CaF2-type CoSi<sub>2</sub> (111) surface, 15.5 Å thick layer by r2SCAN -> surface energy γ 1.66 J m⁻²
BaFeO3 (Pm-3m) by LDA -> incompressibility 182 GPa; vs experiment: bulk modulus 120 GPa (powder X-ray diffraction in a diamond-anvil cell to 50 GPa)
In<sub>3</sub>Ag<sub>2</sub> (P-3m1, trigonal) by PBEsol -> formation energy 0.01 eV/atom
Al<sub>2</sub>AsN (Cm, monoclinic), Sn<sub>Al</sub> (site 3 of 4), substituted fraction x = 1/16 by LDA -> density of states within about 0.4 eV of the Fermi energy 0.106 states/eV per atom
ZnMgO<sub>2</sub> (11-20) surface (P3m1, trigonal), 4.9 Å thick layer by PBE0@PBE -> ionization potential 7.53 eV
MoTaCN (P3m1, trigonal) by LDA -> computed E<sub>gap</sub> 0.00 eV
rutile NiF<sub>2</sub>, (001) biaxial strain, ε<sub>∥</sub> = -0.8% by PBE0 -> computed largest eigenvalue gap in the neighborhood of the Fermi level 6.800 eV, computed ε(lowest unoccupied) − ε(highest occupied) 6.800 eV, max. atomic spin moment m<sub>s</sub> 1.749 μ_B; vs experiment: unstrained NiF2 (P42/mnm): band gap 9.0 eV; unstrained NiF2 (tetragonal, P42/mnm): ordered moment 2 μB (for Ni, 23 K)
ZnO, slab cut parallel to the (110) plane, t ≈ 10 Å, outermost Zn atoms replaced with Mg by PBE -> mean nearest-neighbour distance 1.946 Å, height difference Δz between the highest and lowest atoms 8.152 Å, substituent–host nearest-neighbor distance in the film 1.884 Å